Compound; Space group; Theory; Remark; Top optical phonon [cm-1]; expt.
YAgO2; R-3m, No. 166; r²SCAN; without LO-TO splitting; 609; -
Rb2NaAlAs2; Ibam, No. 72; r2SCAN+rVV10; without LO-TO splitting; 329; -
wurtzite AlN; P63mc; r²SCAN; without LO-TO splitting; 740; AlN (F-43m): highest zone-centre phonon = 646 cm⁻¹ (film, infrared spectroscopic ellipsometry)
Cu3AsO4; I-42m; r²SCAN; "has imaginary modes; without LO-TO splitting"; 702; -